Q: What does PBE0 give for L12 Ni3Al?
A: The isotropic shear modulus is 90.9 GPa, the isotropic Young's modulus is 234 GPa, the isotropic Poisson's ratio is 0.290, the elastic constant C11 is 249 GPa, the elastic constant C12 is 155 GPa and the elastic constant C13 is 155 GPa.
In the lab, it shows a shear modulus of 77 GPa (γ', polycrystalline average), a Young's modulus of 203.1 GPa (cubic L12, ceramic, 300 K), a Poisson's ratio of 0.308 (γ', polycrystalline average), a C11 of 223 GPa (single crystal, 300 K) and a C12 of 148.6 GPa (cubic, single crystal).

Task: estimate the PBE0 result for orthorhombic LuCoC2 (space group Amm2, no. 38).
Answer: lattice constant a 3.418 Å, lattice constant b 4.417 Å and lattice constant c 5.982 Å
When it is measured, a = 3.423, b = 4.489, c = 5.992 Å (orthorhombic CeNiC2-type, 298 K, Amm2 setting, single crystal XRD, on the paper's own axes).

Q: What does MS2 give for tetragonal Mn3Ta2O8 (space group I41/a, no. 88)?
A: The energy of formation is -2.29 eV per atom.

Task: estimate the vdW-DF3-opt2 result for trigonal Ce2O3 (space group P-3m1, no. 164).
Answer: energy of formation -3.48 eV per atom
Experiment gives Ce2O3 (P-3m1) a formation enthalpy of -1796.2 kJ/mol, or -3.7233 eV/atom (298 K).

Task: estimate the DFT-PBE result for cubic ScRh3 (space group Pm-3m, no. 221).
Answer: lattice constant a 3.926 Å
In the lab, ScRh3 (Pm-3m) shows a = 3.898 Å (ordered Cu3Au type).

Task: estimate the rVV10 result for Bi2ZnB2O7 (space group Pba2).
Answer: isotropic shear modulus 45.1 GPa, isotropic Young's modulus 118 GPa, isotropic Poisson's ratio 0.307, elastic constant C11 168 GPa, elastic constant C12 69.4 GPa and elastic constant C13 70.5 GPa

Task: estimate the rev-vdW-DF2 result for hexagonal GdAgGe (space group P-62m, no. 189).
Answer: spin moment of Gd 6.95 μB

Task: estimate the revTPSS result for chalcopyrite CuInS2 (space group I-42d) (remark: without LO-TO splitting).
Answer: top optical phonon 310 cm⁻¹
Experiment gives CuInS2 (I-42d) a highest zone-centre phonon of 328 cm⁻¹ (infrared spectroscopy).

Task: estimate the PBE0 result for beta-Ga2O3 (space group C2/m).
Answer: lattice constant a 12.273 Å, lattice constant b 3.041 Å, lattice constant c 5.807 Å and cell angle β 103.82 degrees
In the lab, Ga2O3 (C2/m) shows a = 4.982, c = 13.433 Å (298 K, on the paper's own axes).

Task: estimate the revTPSS result for hexagonal Sc2Al (space group P63/mmc, no. 194).
Answer: volume 20.9 Å³ per atom

Q: What does DFT (LDA) give for LiCaAlF6 (LiCAF)?
A: The energy of formation is -3.83 eV per atom.

Task: estimate the DFT-PBEsol result for corundum-type Mg4Ta2O9.
Answer: electronic permittivity 3.86

Task: estimate the PBE0 result for Ruddlesden-Popper Sr2TiO4 (space group I4/mmm, no. 139).
Answer: static permittivity 66.5
In experiments on Sr2TiO4 (I4/mmm), the static permittivity is 37 (ceramic, microwave frequency).

Q: What does RPBE give for ZnTe (space group F-43m)?
A: The volume is 30.8 Å³ per atom.
In the lab, it shows a volume of 28.08 Å³/atom (diffraction).

Q: What does HSEsol give for orthorhombic RbCu2VS4 (space group Ama2, no. 40)?
A: The calculated least direct gap is 2.26 eV.
Experimentally, it has a band gap of 1.45 eV (optical measurement).

Task: estimate the G₀W₀@HSE06 result for orthorhombic K2Hg3Sn2S8 (space group Aea2, no. 41) (geometry optimized at the r²SCAN+rVV10 level).
Answer: calculated least direct gap 3.47 eV